Calculated properties

At the HSE06 level, intermetallic Ti$_{2}$In (space group P6$_{3}$/mmc) shows a calculated energy gap of 0.00 eV. At the HSE06 level, lead(IV) sulfide (space group Pa$\bar{3}$) shows a calculated energy gap of 1.42 eV. At the rVV10 level, Pb2SnBr6 (space group R-3m) shows a calculated energy gap of 1.91 eV. At the HISS level, ordered Rb$_{0.6}$Na$_{0.2}$Li$_{0.2}$I (space group Imm2) shows a calculated energy gap of 4.88 eV. According to HSE06, HfOSe (space group P4/nmm) has a calculated energy gap of 1.75 eV. According to PBEsol, wolframite-type scandium niobate (+2% strain along [001], no Poisson relaxation) has a calculated energy gap of 3.44 eV. In experiments on unstrained ScNbO4 (monoclinic wolframite-type, P2/c), the band gap is 4.8 eV (powder, UV-vis diffuse reflectance). At the r2SCAN-L level, intermetallic VCuAl (space group P4/nmm) shows a calculated energy gap of 0.00 eV. According to HISS, NbPS (space group Immm) has a calculated energy gap of 0.00 eV. Experimentally, NbPS (Immm) has a band gap of 0 eV (a metal, no gap). According to HSE06, Hf2RuTiO8 (space group Cmmm) has a calculated energy gap of 1.89 eV. According to HSEsol, galena (PbS) (space group Fm-3m) (-1.5% uniaxial strain along [110]) has a calculated energy gap of 0.55 eV. In experiments on unstrained PbS (Fm-3m), the band gap is 0.4 eV (298 K). According to PBEsol+D3(BJ), MgCdS2 (space group R3m) (+0.75% biaxial strain in the (0001) plane) has a calculated energy gap of 2.04 eV. At the HISS level, TaV3Ga2C2 (space group P3m1) shows a calculated energy gap of 0.00 eV. At the HLE17 level, BGaP$_{2}$ (space group R3m) shows a calculated energy gap of 1.40 eV. According to HSE06, ordered In$_{0.5}$Al$_{0.5}$P$_{0.5}$As$_{0.5}$ (space group R3m) ((0001) plane strained biaxially by +1%, remaining dimensions unchanged) has a calculated energy gap of 1.94 eV. According to HSE06, ordered Mg$_{0.25}$Zn$_{0.75}$Se (space group R3m) has a calculated energy gap of 2.49 eV. At the MVS level, zinc selenide (space group R3m) shows a calculated energy gap of 2.88 eV. Measurements on ZnSe (zincblende, F-43m) find a band gap of 2.7 eV (298 K). At the HSE06 level, YLu3Zr2P6 (space group Amm2) (+1.5% biaxial strain in the (010) plane, other dimensions held) shows a calculated energy gap of 0.00 eV. According to LDA, the barium nickel chloride BaNiCl$_{6}$ (space group R$\bar{3}$m) has a calculated energy gap of 0.00 eV. According to HSE06, the silver rhodium sulfide AgRhS$_{2}$ (space group R$\bar{3}$m) has a calculated energy gap of 1.72 eV. At the GW (G0W0@r2SCAN) level, magnesium metastannate (space group C2/m) shows a calculated energy gap of 4.40 eV. In the lab, MgSnO3 (phase not stated) shows an optical gap of 3.38 eV (film, direct allowed, spray-deposited from 1:1 Mg:Sn solution, annealed at 500 C, Tauc plot). At the HSE06 level, ordered Ge$_{0.5}$Si$_{0.5}$O$_{2}$ (space group Cmmm) ((010) in-plane biaxial strain of +0.8%) shows a calculated energy gap of 5.04 eV. According to HSE06, intermetallic IrZn$_{6}$ (space group Fm$\bar{3}$m) has a calculated energy gap of 0.00 eV. At the r2SCAN level, WSn2 (space group I4/mcm) shows a calculated energy gap of 0.00 eV. According to evGW@r2SCAN, trigonal Al4GaInN6 (space group P3m1, #156) has a calculated energy gap of 3.02 eV. According to LDA, the calcium magnesium telluride Ca$_{4}$MgTe$_{5}$ (space group Immm) has a calculated energy gap of 1.49 eV. At the HSE06 level, the lutetium yttrium nitride LuY$_{2}$N$_{3}$ (space group Imm2) shows a calculated energy gap of 3.02 eV. At the HSE06 level, the potassium carbide KC (space group Immm) shows a calculated energy gap of 4.55 eV. According to sX-LDA, Br$_{6}$Cs$_{2}$NaSb (space group Fm$\bar{3}$m) has a calculated energy gap of 2.84 eV. At the HLE17 level, HMgSbSr (space group P3m1) shows a calculated energy gap of 2.22 eV. At the HSE06 level, BiAuOSe (space group Cmme) shows a calculated energy gap of 0.29 eV. According to HSE06, Li4CuNBrCl (space group Imm2) (+0.5% biaxial strain in the (010) plane) has a calculated energy gap of 2.46 eV. At the PBEsol level, magnesium indium selenide (space group I$\bar{4}$2m) ((110) in-plane biaxial strain of +0.8%) shows a calculated energy gap of 0.93 eV.